DFT results

According to DFT (PBEsol), monoclinic Al₄InN₁₂Sc₆Y in Cm (remark: doubtful: two programs disagree under PBEsol) has a CBM effective mass of 0.39 m_0.
At the PET-OMat-S (machine-learned potential) level, CaPdAgSn2 in I-4m2 shows an elastic modulus C11 of 71.29 GPa, an elastic modulus C12 of 42.16 GPa, an elastic modulus C13 of 56.60 GPa, an elastic modulus C33 of 96.82 GPa and an elastic modulus C44 of -13.49 GPa.
According to HSE12s, monoclinic ordered GeSe₀.₂₅Te₀.₇₅ in Pm (-1.6% uniaxial strain along [100]) has a calculated band gap of 0.50 eV.
According to EAM (force field), Ni2Fe2Co2Pd in Cm (R3m order with 0% unlike pairs) has a volume of 11.8 Å³/atom.
According to hybrid DFT (HSE06), tetragonal Pd₅Ti₃ in P4/mmm (+2.4% uniaxial strain along [100]) has a volume of 15.3 Å³/atom.
According to hybrid DFT (HSE06), monoclinic Ag₂Au₆Mn in C2/m (-1.2% biaxial strain in the (100) plane) has a net magnetization of 0.51 μB per atom.
At the DFT (PBEsol) level, tetragonal Al₈Fe₄Hf in I4/mmm (at 5 GPa) shows a bulk modulus B of 168 GPa.
At the DFT (PBEsol) level, AlB₂Mn₂ MAB phase (-2.4% biaxial strain in the (100) plane) shows a net magnetization of 0.10 μB per atom.
According to HSE06+D3(BJ), monoclinic C₇H₃F₂As in P2₁/m has an E_f of -0.07 eV per atom.
At the PET-OMat-S (machine-learned potential) level, Ti2RuNi2Ag5 in P4/mmm shows a lowest Γ-point phonon frequency excluding acoustic modes (imaginary reported as negative) of 44.20 cm^-1.
According to MACE-MPA-0 (machine-learned potential), hexagonal BaPdS₃ in P6₃/mmc (remark: doubtful: the cell is unstable against strain in DFT) has an elastic modulus C11 of 68.18 GPa, an elastic modulus C12 of 49.38 GPa, an elastic modulus C13 of 26.09 GPa, an elastic modulus C33 of 63.05 GPa and an elastic modulus C44 of -5.87 GPa.
According to hybrid DFT (HSE06), Zn2SnPbW2O12 in P-3 has a calculated band gap of 2.79 eV.
According to r2SCAN+rVV10, monoclinic Cl₆Cu₂Mg in C2/m (remark: doubtful: the gap is so narrow that the bands may be inverted) has a CBM effective mass of 2.45 m_0.
At the DFT (PBEsol) level, LaNi in Cmcm (+1% biaxial strain in the (001) plane) shows a volume of 21.8 Å³/atom.
According to hybrid DFT (HSE06), Fe2PtNi4 in Imm2 (remark: doubtful: it includes the strain energy of another functional's geometry) has an E_f of -0.20 eV per atom.
According to rVV10, triclinic C₂₂H₂₅Br₂NO₂S₂Si in P1̄ has a hole effective mass m_h* harmonically averaged over directions of 3.507 m_0.
At the DFT (r2SCAN) level, monoclinic Ge₂IrNi in P2₁/c (-2.25% biaxial strain in the (001) plane) shows a maximum first-shell bond length around germanium of 2.962 Å and a strain perpendicular to the (001) plane of 2.030 %.
At the PET-OMat-S (machine-learned potential) level, hexagonal GeIr₃Mn₂ in P6₃/mmc (remark: not the ground state) shows a lowest Γ-point phonon frequency excluding acoustic modes (imaginary reported as negative) of -69.52 cm^-1.
According to DFT (r2SCAN), monoclinic Na₆O₇Si₂ in P2/c has an a-axis lattice constant of 8.326 Å, a lattice constant b of 5.230 Å, a lattice parameter c of 10.16 Å, a crystallographic density D_x of 2.622 g/cm³, a mean nearest-neighbor separation of 1.872 Å and an interaxial angle β in the conventional cell of 118.8 degrees.
At the LAK level, Sn5Pb4Si3 in P3m1 (at 2 GPa) shows a density of states N(E) averaged over approximately E_F ± 0.4 eV of 0.163 states/eV per atom.
According to DFT-LDA, monoclinic Ag₂Au₄HgInMg₄ in P2/m (remark: doubtful: it includes the strain energy of another functional's geometry) has an E_f of -0.44 eV per atom.
At the MACE-MPA-0 (machine-learned potential) level, orthorhombic Co₄FeGa₃ in Pmmm shows an E_f of -0.23 eV per atom.
According to DFT (r2SCAN), cubic Ba₂O₆SnTi in Fm3̄m (-4.5% uniaxial strain along [110], other dimensions held) has a strain energy of 30.64 meV per atom and a uniaxial tensile stress (negative in compression) of -16.49 GPa.
According to DFT (PBEsol), cubic In₇Ti in Fm3̄m has a bulk modulus B of 59 GPa.
According to vdW-DF3-opt2, face-centered cubic Ar (at 6 GPa) (remark: doubtful) has a hole effective mass m_h* harmonically averaged over directions of 1.373 m_0.
According to r2SCAN+D3(BJ), C4H4GaI3N2 in P-1 has a volume of 19.5 Å³/atom. Experiment gives it a volume of 19.56 Å³/atom (123 K, diffraction).
According to DFT (r2SCAN), Pd2AuCoSn4 in P-3m1 has a crystallographic density D_x of 9.875 g/cm³, a mean nearest-neighbor separation of 2.661 Å, an a-axis lattice constant of 4.108 Å, a lattice parameter c of 10.86 Å and a Co-site bond length averaged over the 8 nearest neighbours of 2.623 Å.
According to hybrid DFT (HSE06), orthorhombic AgAl₅Ni₂ in Imm2 has a volume of 14.1 Å³/atom.
According to DFT (r2SCAN), trigonal Hf₇N₄Ta in P3m1 (+0.8% biaxial strain in the (0001) plane) has a strain perpendicular to the (0001) plane of -0.433 %.
According to LAK, NbSnO4 in Cmmm has a density of states N(E) averaged over approximately E_F ± 0.2 eV of 0.225 states/eV per atom.
According to HSE06+D3, 3R-S₂W in R3m (+4.5% shear strain between [1-100] and [11-20]) has a mean nearest-neighbor separation of 2.374 Å, a shortest W–neighbor distance in the first coordination shell of 2.373 Å and a maximum first-shell bond length around tungsten of 2.410 Å.
At the DFT (r2SCAN) level, hexagonal RuY in P6₃/mmc shows an E_f of -0.31 eV per atom.